Calculated properties

BaNi₂HfO₆ (C2/m) by r²SCAN+U -> largest local moment 1.68 μB, spontaneous magnetization 0.00 T, ferromagnetic stabilization energy relative to the lowest competing magnetic order -51 meV per magnetic atom
BiIr₂O₇ (P2₁/c) by r²SCAN+rVV10 -> largest local moment 0.49 μB, spontaneous magnetization 0.00 T, Fermi-level spin polarization magnitude 0.00 %, ferromagnetic stabilization energy relative to the lowest competing magnetic order -15 meV per magnetic atom
ZrFe₄Si₂ (P4₂/mnm) by PBEsol -> largest local moment 1.23 μB, spontaneous magnetization 0.00 T, Fermi-level spin polarization magnitude 0.00 %, ferromagnetic stabilization energy relative to the lowest competing magnetic order -7 meV per magnetic atom
Fe₂ScSbS₅ (C2/m) by HSE06+D3 -> largest local moment 3.51 μB, spontaneous magnetization 0.00 T, ferromagnetic stabilization energy relative to the lowest competing magnetic order -42 meV per magnetic atom
FeO(OH) (R3m) by r²SCAN+U+rVV10 -> largest local moment 3.97 μB, spontaneous magnetization 0.00 T, ferromagnetic stabilization energy relative to the lowest competing magnetic order -37 meV per magnetic atom [experimental value: FeO(OH) (α (goethite), Pnma): ordered moment 4 μB (for Fe); FeO(OH) (α, goethite, Pnma): saturation magnetisation 0.0025 T (298 K, approximate, weak ferromagnetism of antiferromagnet)]
NaRuO₃ (Pnma) by HSE06 -> largest local moment 1.48 μB, spontaneous magnetization 0.00 T
Ca₄Nd₄Cu₃Al₂O₁₆ (I4/mmm) by r2SCAN (remark: 4f moments left out) -> largest local moment 0.49 μB, spontaneous magnetization 0.00 T, ferromagnetic stabilization energy relative to the lowest competing magnetic order -63 meV per magnetic atom
Er₄MgMn (F4̄3m) by r2SCAN (remark: 4f moments left out) -> largest local moment 3.55 μB, spontaneous magnetization 0.14 T, Fermi-level spin polarization magnitude 1 %, ferromagnetic stabilization energy relative to the lowest competing magnetic order 32 meV per magnetic atom
Cu2GeO5 (P-1) by r2SCAN -> largest local moment 0.60 μB, spontaneous magnetization 0.00 T
Mg₆Ti₂O₉ (C2/m) by r²SCAN+U -> largest local moment 0.65 μB, spontaneous magnetization 0.00 T, ferromagnetic stabilization energy relative to the lowest competing magnetic order -123 meV per magnetic atom
FeAgAl2 (P4/nmm) by r2SCAN -> largest local moment 1.08 μB, spontaneous magnetization 0.00 T, Fermi-level spin polarization magnitude 0.00 %, ferromagnetic stabilization energy relative to the lowest competing magnetic order -34 meV per magnetic atom
FeCoAl₃ (P4/mmm) by r2SCAN -> largest local moment 2.32 μB, spontaneous magnetization 0.00 T, Fermi-level spin polarization magnitude 0.00 %, ferromagnetic stabilization energy relative to the lowest competing magnetic order -9 meV per magnetic atom
PdCrSe₃ (P2₁/c) by r²SCAN+rVV10 -> largest local moment 2.79 μB, spontaneous magnetization 0.32 T, Fermi-level spin polarization magnitude 2 %, ferromagnetic stabilization energy relative to the lowest competing magnetic order 10 meV per magnetic atom
CrTh₄O₈ (P4̄) by r2SCAN -> largest local moment 2.98 μB, spontaneous magnetization 0.00 T, Fermi-level spin polarization magnitude 0.00 %, ferromagnetic stabilization energy relative to the lowest competing magnetic order -629.6 meV per magnetic atom
Co₃Ni (I4/mmm) by r2SCAN -> largest local moment 2.01 μB, spontaneous magnetization 1.70 T, Fermi-level spin polarization magnitude 61 %, ferromagnetic stabilization energy relative to the lowest competing magnetic order 168 meV per magnetic atom
AgCuFe2Se4 (I-4) by r2SCAN -> largest local moment 3.45 μB, spontaneous magnetization 0.00 T, ferromagnetic stabilization energy relative to the lowest competing magnetic order -381 meV per magnetic atom
Co₂Al₃ (I4/mmm) by r2SCAN (remark: the magnetic order is undecided) -> largest local moment 0.85 μB, spontaneous magnetization 0.00 T, Fermi-level spin polarization magnitude 0.00 %, ferromagnetic stabilization energy relative to the lowest competing magnetic order 0.0 meV per magnetic atom
Li₈LuScTi₄Te₁₃ (P3m1) by r2SCAN (remark: the magnetic order is undecided) -> largest local moment 1.13 μB, Fermi-level spin polarization magnitude 96 %
FeBr₂ (Pnnm) by HSE06+D3 -> largest local moment 3.60 μB, spontaneous magnetization 0.00 T, ferromagnetic stabilization energy relative to the lowest competing magnetic order -45 meV per magnetic atom [experimental value: FeBr2 (P-3m1): ordered moment 3.9 μB (for Fe), saturation moment per atom 1.416 μB (in a saturating field, 4.2 K, magnetization above the metamagnetic transition at 3.15 T)]
MnCuSn (F4̄3m) by r2SCAN -> largest local moment 4.07 μB, spontaneous magnetization 0.87 T, Fermi-level spin polarization magnitude 43 %, ferromagnetic stabilization energy relative to the lowest competing magnetic order 103 meV per magnetic atom
B20 CoGe (P213) by r2SCAN (remark: the magnetic order is undecided) -> largest local moment 0.50 μB, spontaneous magnetization 0.00 T, Fermi-level spin polarization magnitude 0.00 %, ferromagnetic stabilization energy relative to the lowest competing magnetic order -2.6 meV per magnetic atom
Y₇B (R3̄m) by r2SCAN -> largest local moment 0.52 μB, spontaneous magnetization 0.05 T, Fermi-level spin polarization magnitude 29 %, ferromagnetic stabilization energy relative to the lowest competing magnetic order 31 meV per magnetic atom
HoTi₂Al (Pbcm) by r2SCAN (remark: 4f moments left out; the magnetic order is undecided) -> largest local moment 0.93 μB, spontaneous magnetization 0.00 T, Fermi-level spin polarization magnitude 0.00 %
KLaRe2O6 (Cmmm) by HSE06 -> largest local moment 1.22 μB, spontaneous magnetization 0.00 T, ferromagnetic stabilization energy relative to the lowest competing magnetic order -455 meV per magnetic atom
CuScO₃ (R3c) by r²SCAN+U -> largest local moment 0.89 μB, spontaneous magnetization 0.00 T, ferromagnetic stabilization energy relative to the lowest competing magnetic order -146 meV per magnetic atom
Mn₃CuC (Pm3̄m) by r2SCAN -> largest local moment 3.10 μB, spontaneous magnetization 0.00 T, Fermi-level spin polarization magnitude 0.00 %, ferromagnetic stabilization energy relative to the lowest competing magnetic order -5 meV per magnetic atom
Ni2WO6 (P-3) by r²SCAN+U -> largest local moment 1.71 μB, spontaneous magnetization 0.00 T, ferromagnetic stabilization energy relative to the lowest competing magnetic order -7 meV per magnetic atom
Ca₂RhSi (Pmc2₁) by r2SCAN (remark: the magnetic order is undecided) -> largest local moment 0.09 μB, spontaneous magnetization 0.01 T, Fermi-level spin polarization magnitude 1 %
CrZrSe₃F (C2/m) by r²SCAN+rVV10 (remark: the magnetic order is undecided) -> largest local moment 2.94 μB, spontaneous magnetization 0.28 T, Fermi-level spin polarization magnitude 95 %, ferromagnetic stabilization energy relative to the lowest competing magnetic order 0.0 meV per magnetic atom
YFe5CoNi3Si4 (Ima2) by r2SCAN -> largest local moment 2.53 μB, spontaneous magnetization 0.00 T, Fermi-level spin polarization magnitude 0.00 %, ferromagnetic stabilization energy relative to the lowest competing magnetic order -16 meV per magnetic atom
Cr₄CoAl₃ (P4/mmm) by r2SCAN -> largest local moment 2.42 μB, spontaneous magnetization 0.00 T, Fermi-level spin polarization magnitude 83 %
Mn₅AgGe₄ (Amm2) by r2SCAN -> largest local moment 3.86 μB, spontaneous magnetization 0.00 T, Fermi-level spin polarization magnitude 4 %, ferromagnetic stabilization energy relative to the lowest competing magnetic order -31 meV per magnetic atom